orthorhombic Ca2CdP2 (space group Cmc21, No. 36)
functional: HSE06
volume per atom: 23.9 Å³/atom
measured: volume = 23.95 Å³/atom (296 K, diffraction)

rhombohedral Ca3GeTe4 (space group R3m, No. 160)
functional: rev-vdW-DF2
volume per atom: 31.2 Å³/atom

tetragonal BaAl4 (space group I4/mmm, No. 139)
functional: r2SCAN+rVV10
volume per atom: 23.4 Å³/atom

monoclinic Na5AgSb2S6 (space group Pm, No. 6)
functional: HSE06
volume per atom: 25.0 Å³/atom

tetragonal Cs2KZnH5 (space group I4/mcm, No. 140)
functional: r2SCAN+rVV10
volume per atom: 21.1 Å³/atom

SrB6O10 (space group P1)
functional: r2SCAN+rVV10
volume per atom: 10.6 Å³/atom

tetragonal TiCuH (space group P4/nmm, No. 129)
functional: r2SCAN
volume per atom: 10.2 Å³/atom

TlPb4CuTe5 (space group I-4)
functional: r2SCAN
volume per atom: 33.3 Å³/atom

orthorhombic BaIrIn2 (space group Cmcm, No. 63)
functional: r2SCAN+rVV10
volume per atom: 25.7 Å³/atom
measured: volume = 25.71 Å³/atom (diffraction)

Li3TlCl6 (space group C2)
functional: r2SCAN+rVV10
volume per atom: 21.2 Å³/atom

Li6Mg5In4Cl20 (space group P21/c)
functional: r2SCAN+rVV10
volume per atom: 21.3 Å³/atom

monoclinic La4BiO4(SO4)(OH)S2 (space group Pc, No. 7)
functional: r2SCAN
volume per atom: 16.2 Å³/atom

scheelite-type CaSeO4
functional: r2SCAN
volume per atom: 12.4 Å³/atom

ScCdAsSe (space group P3m1)
functional: r2SCAN
volume per atom: 24.3 Å³/atom

antiperovskite Y3SnC
functional: r2SCAN+rVV10
volume per atom: 23.1 Å³/atom

SrPd2In2 (space group P4/nmm)
functional: PBEsol
volume per atom: 23.0 Å³/atom

trigonal RbZn2As2H (space group P3m1, No. 156)
functional: r2SCAN
volume per atom: 22.0 Å³/atom

tetragonal ordered KIn0.5Al0.5Te2 (space group I-42m, No. 121)
functional: r2SCAN+rVV10
volume per atom: 32.9 Å³/atom

orthorhombic KLi2Ni2N2 (space group Cmmm, No. 65)
functional: r2SCAN+rVV10
volume per atom: 14.2 Å³/atom

monoclinic Na3MnO4F2 (space group C2, No. 5)
functional: r2SCAN+rVV10
volume per atom: 13.9 Å³/atom

hexagonal Na5AuBi2 (space group P-6m2, No. 187)
functional: r2SCAN+rVV10
volume per atom: 27.6 Å³/atom

orthorhombic IrAsS (space group Pca21, No. 29)
functional: r2SCAN+rVV10
volume per atom: 16.2 Å³/atom

rhombohedral La2Th (space group R-3m, No. 166)
functional: r2SCAN
volume per atom: 35.5 Å³/atom

tetragonal Sc2Os (space group I4/mmm, No. 139)
functional: r2SCAN
volume per atom: 20.2 Å³/atom

alpha-ZrI2
functional: r2SCAN+rVV10
volume per atom: 32.2 Å³/atom
measured: volume = 31.61 Å³/atom (diffraction)

Li6PtSi2 (space group P3m1)
functional: PBEsol
volume per atom: 13.4 Å³/atom

tetragonal RbLi6Te (space group P4/mmm, No. 123)
functional: PBEsol
volume per atom: 29.1 Å³/atom

orthorhombic Mo2P (space group Pmmn, No. 59)
functional: r2SCAN
volume per atom: 14.9 Å³/atom

orthorhombic YPdIn2 (space group Cmcm, No. 63)
functional: r2SCAN
volume per atom: 22.0 Å³/atom

tetragonal CuBe2InTe4 (space group I-4, No. 82)
functional: r2SCAN
volume per atom: 26.2 Å³/atom

trigonal Na6Ba2CdO6 (space group P-31m, No. 162)
functional: r2SCAN+rVV10
volume per atom: 15.4 Å³/atom

tetragonal NaIr2As2 (space group I4/mmm, No. 139)
functional: r2SCAN
volume per atom: 19.8 Å³/atom